compound  space group  functional  result  measured
perovskite NdGaO3  -  HSEsol  unit-cell parameter a 5.477 Å; length of lattice vector b 7.643 Å; c-axis length 5.379 Å  a = 5.498 Å (295 K, X-ray Bond method, on the paper's own axes)
half-Heusler LiZnN  -  HSE06  unit-cell parameter a 4.869 Å  a = 4.877 Å (C1_b, ordered)
orthorhombic PtSi  Pnma  r2SCAN  unit-cell parameter a 5.625 Å; length of lattice vector b 3.603 Å  a = 5.577 Å (diffraction, on the paper's own axes)
Bi12TiO20  I23  PBE  unit-cell parameter a 10.354 Å  a = 10.176 Å (γ, bcc sillenite)
ScCu2  I4/mmm  r²SCAN+D3  unit-cell parameter a 3.241 Å; c-axis length 8.272 Å  -
diamond cubic Si  -  LDA  unit-cell parameter a 5.402 Å  a = 5.431 Å (face-centred cubic)
C15 NbCo2  Fd-3m  PBE+D3  unit-cell parameter a 6.660 Å  a = 6.773 Å (C15, 298 K)
NbSe3  P21/m  LAK  unit-cell parameter a 10.447 Å; length of lattice vector b 3.559 Å; c-axis length 16.146 Å; interaxial angle β 108.47 °  -
half-Heusler HfNiSn  F-43m  HSE06  unit-cell parameter a 6.074 Å  a = 6.08 Å (half-Heusler, synchrotron powder XRD)
C14 Laves phase TaFe2  -  AM05  unit-cell parameter a 4.694 Å; c-axis length 7.713 Å  a = 4.827, c = 7.838 Å (C14, 298 K)
Ce7Ni3  P63mc  HSEsol  unit-cell parameter a 9.772 Å; c-axis length 6.372 Å  -
Y5Pb3  P63/mcm  optB86b-vdW  unit-cell parameter a 8.989 Å; c-axis length 6.582 Å  -
defect chalcopyrite HgGa2Se4  I-4  BLYP  unit-cell parameter a 6.042 Å; c-axis length 11.272 Å  a = 5.7 Å
zinc-blende InP  -  rVV10  unit-cell parameter a 5.979 Å  a = 5.869 Å (sphalerite, 291.15 K)
GdPd3  Pm-3m  r²SCAN+rVV10  unit-cell parameter a 4.093 Å  a = 4.08 Å (diffraction)
Ta2AlC MAX phase  -  HSE06+D3  unit-cell parameter a 3.045 Å; c-axis length 13.684 Å  a = 3.07, c = 13.8 Å (MAX phase)
double perovskite La2MgTiO6  -  revPBE  unit-cell parameter a 5.613 Å; length of lattice vector b 5.704 Å; c-axis length 9.747 Å; interaxial angle β 125.06 °  a = 5.564 Å (powder XRD, on the paper's own axes)
cubic GaV4S8  -  PBE  unit-cell parameter a 9.698 Å  a = 9.665 Å (295 K, synchrotron powder X-ray diffraction)
orthorhombic Ag2CrO4  -  r2SCAN  unit-cell parameter a 10.002 Å; length of lattice vector b 6.940 Å; c-axis length 5.505 Å  a = 10.063, b = 7.029, c = 5.54 Å (on the paper's own axes)
Be  P63/mmc  LDA  unit-cell parameter a 2.228 Å; c-axis length 3.512 Å  a = 2.286, c = 3.584 Å (c.p.h., powder, 297 K, X-ray diffraction)
Cr2N  P-31m  vdW-DF3-opt2  unit-cell parameter a 4.751 Å; c-axis length 4.372 Å  a = 4.75, c = 4.43 Å
infinite-layer LaNiO2  -  revPBE  unit-cell parameter a 3.990 Å; c-axis length 3.406 Å  a = 3.958, c = 3.363 Å (infinite-layer tetragonal, 300 K, powder XRD)
tetragonal LaC2  I4/mmm  PBE0  unit-cell parameter a 3.941 Å; c-axis length 6.545 Å  a = 3.939, c = 6.579 Å
rock-salt KBr  Fm-3m  revTPSS  unit-cell parameter a 6.681 Å  a = 6.597 Å (rock salt)